Compound; Symmetry; Case; Functional; Remark; Result; lab value
TaW3; R-3m; (0001) surface, 5.6 Å film; DFT-r2SCAN; -; near-Fermi-level density of states (DOS, window half-width ≈ 0.2 eV) 0.886 states/eV per atom; -
Sc₄Y₃N₇; R3m; Sr atom occupying an Y lattice site (site 3 of 3), 1 in 9; DFT-r2SCAN; -; ΔE_sub 3.98 eV; -
PdPBr; P2₁2₁2₁; -; PET-OMAD-S (machine-learned potential); -; mean atomic volume 20.1 A^3/atom; -
α-Ga2O3; R-3c; -; DFT (LDA); -; hole effective mass mh* harmonically averaged over directions 1.391 m_0; -
Ti2TaNbB8; Pmmm; neutral B vacancy (site 1 of 2), 24-atom cell, from the pure elements; PET-OMAD-S (machine-learned potential); -; formation enthalpy 1.76 eV; -
CaCu5-type Ni₅La; P6/mmm; K atom occupying a La lattice site, 25% K; SCAN; -; "near-Fermi-level density of states (DOS, window half-width ≈ 0.4 eV) 0.825 states/eV per atom; spin polarization P close to the Fermi level -57.54 %; net magnetic moment of the simulation cell (spin only) 8.268 μB; largest local spin magnetic moment μ_spin 0.542 μB"; -
ordered WGe₀.₅Si₁.₅; -; (010) slab, about 12 Å thick ({110} on the underlying tetragonal axes), with Hf for the outermost Ge; DFT-PBE; -; E_vac − EF 4.11 eV; -
PdBi; P6₃/mmc; neutral H in an interstitial position, 32-atom cell, Pd-rich; PET-MAD-S 1.6 (machine-learned potential); -; formation enthalpy 0.74 eV; -
Ga₃AlP₂As₂; Pm; -; DFT-PBEsol; -; "G_Hill 46.36 GPa; Young's modulus E in the Hill approximation 116.0 GPa; alloy formation enthalpy from the Pmn21 parent compounds Al₂PAs and Ga₂PAs -0.839 meV per atom; Poisson's ratio (Voigt–Reuss–Hill average) 0.251; estimated Vickers hardness (empirical correlation) 7.001 GPa; longitudinal sound velocity vl (polycrystalline) 5.666 km/s"; -
Ge3Si3N8; R3; C substituting for N (next to 3 Ge), 1 in 16; PBE0@PBE; -; "calculated HOMO-LUMO gap 3.075 eV; net magnetic moment of the simulation cell (spin only) 1 μB; largest local spin magnetic moment μ_spin 0.242 μB"; -
tetrataenite (FeNi); -; (110) surface plane, 8.7 Å film; DFT-PBE; -; "near-Fermi-level density of states (DOS, window half-width ≈ 0.2 eV) 0.820 states/eV per atom; spin polarization P close to the Fermi level -60.80 %; largest local spin magnetic moment μ_spin 3.107 μB"; -
AlLaO₃; I4/mcm; neutral Al-site vacancy, 40-atom cell, from the pure elements; LAK; doubtful: it includes the strain energy of another functional's geometry; formation enthalpy 12.94 eV; -
WZ GaAs; -; -; DFT-HSE06; -; "calculated widest band gap in the vicinity of the Fermi level 1.435 eV; calculated HOMO-LUMO gap 1.435 eV"; GaAs (phase not stated): band gap = 1.4 eV (cesiated surface)
W₂CaBaO₈; I-4; -; PET-OMat-S (machine-learned potential); -; "elastic stiffness c44 20.85 GPa; Poisson's ratio (Voigt–Reuss–Hill average) 0.327; longitudinal sound velocity vl (polycrystalline) 3.964 km/s; polycrystalline shear wave velocity 2.010 km/s; Debye temperature (elastic) 268.0 K"; -
WMoNa₄O₈; F-43m; -; DFT-r2SCAN; -; "hole effective mass mh* harmonically averaged over directions 6.021 m_0; maximum zone-centre phonon frequency ω_max of the modelled cell 940.5 cm-1; alloy formation enthalpy from the Fd-3m parent compounds Na₂WO₄ and Na₂MoO₄ -0.093 meV per atom"; -
K2PdCl4; P4/mmm; Sb substituting for Pd, 1 in 4; DFT (LDA); -; "calculated widest band gap in the vicinity of the Fermi level 1.703 eV; calculated HOMO-LUMO gap 0.079 eV"; undoped K2PdCl4 (P4/mmm): optical gap = 1.83 eV (single crystal, 8 K, optical absorption)
Pb₂Rh; I4/mcm; (101) surface plane, 8.8 Å film; DFT-r2SCAN; -; near-Fermi-level density of states (DOS, window half-width ≈ 0.2 eV) 0.544 states/eV per atom; -
Ga₂AlBNP₃; Pm; -; r2SCAN+D3(BJ); -; mean atomic volume 15.6 A^3/atom; -
beta-GaS; P6₃/mmc; -; PBE+D3(BJ); -; ΔEf -0.72 eV/atom; formation enthalpy = -209.2 kJ/mol, or -1.0841 eV/atom (298 K)
delta-WN; -; Mo atom occupying a W lattice site, 1 in 18; DFT-PBE; -; near-Fermi-level density of states (DOS, window half-width ≈ 0.4 eV) 0.505 states/eV per atom; -
wurtzite ZnTe; P63mc; (10-10) surface, 14.8 Å film; rev-vdW-DF2; -; ionisation energy 5.25 eV; ZnTe (F-43m): ionisation energy = 5.79 eV
PdPtF6; R-3; (11-20) surface, 5.3 Å film; DFT-PBEsol; -; near-Fermi-level density of states (DOS, window half-width ≈ 0.2 eV) 1.447 states/eV per atom; -
Cu₂PdPt; C2/m; -; DFT-PBE; -; lowest q = 0 optical phonon frequency ν_opt (minus sign if imaginary) 105.7 cm-1; -
TiSi; -; (100) slab, about 7 Å thick, with Hf for the outermost Ti; PW91; -; E_vac − EF 3.40 eV; -
LaSiGeTaO₈; I-4m2; -; DFT-HSE06; doubtful: it includes the strain energy of another functional's geometry; alloy formation enthalpy from the I-4m2 parent compounds LaSi₂TaO₈ and LaGe₂TaO₈ 15.57 meV per atom; -
NaGaO2; R-3m; -; DFT-PBEsol; -; "cell length a 2.990 Å; cell parameter along the c axis 16.02 Å"; -
Cd₁₀SeSTe₈; Pm; -; DFT-PBEsol; -; mean atomic volume 32.3 A^3/atom; -
YScCl6; R3; -; DFT-PBE; doubtful: it includes the strain energy of another functional's geometry; ΔEf -2.28 eV/atom; -
NiCoSi₄; C2/m; -; WC; -; near-Fermi-level density of states (DOS, window half-width ≈ 0.4 eV) 0.177 states/eV per atom; -
ReMoS₂Te₂; Imm2; (110) surface plane, 15.0 Å film; DFT-PBEsol; -; surface formation energy 0.59 J m-2; -
InGaAsP; I212121; -; GW (G0W0 from PBEsol); -; calculated VBM–CBM gap 1.00 eV; -
Ta2NbC3; P-3m1; -; BLYP; -; near-Fermi-level density of states (DOS, window half-width ≈ 0.2 eV) 0.310 states/eV per atom; -